| Formula | Symmetry | System | lab value | Theory | Result |
|---|---|---|---|---|---|
| strontium silver telluride SrAg2Te2 | P-3m1, trigonal | - | - | HISS | theoretical widest gap in the density of states around E_F 2.242 eV; theoretical gap between the highest occupied and lowest unoccupied levels 2.242 eV |
| zircon-type YVO4 | - | Dy_Y center, on 1 of 6 sublattice sites | undoped YVO4 (I41/amd): band gap 3.78 eV (optical absorption) | PBEsol+SOC | theoretical widest gap in the density of states around E_F 1.714 eV; theoretical gap between the highest occupied and lowest unoccupied levels 0.000 eV |
| Ga5PAs2Sb2 | I-4m2, tetragonal | - | - | DFT (r2SCAN) | theoretical widest gap in the density of states around E_F 0.478 eV; theoretical gap between the highest occupied and lowest unoccupied levels 0.478 eV |
| lithium strontium tantalum oxide LiSr3TaO6 | R-3c, rhombohedral | Cd_Li center, on 1 of 4 sublattice sites | - | hybrid DFT (HSE06) | theoretical widest gap in the density of states around E_F 3.672 eV; theoretical gap between the highest occupied and lowest unoccupied levels 0.862 eV; total magnetic moment per cell 1 Bohr magnetons; maximum local spin moment 0.224 Bohr magnetons |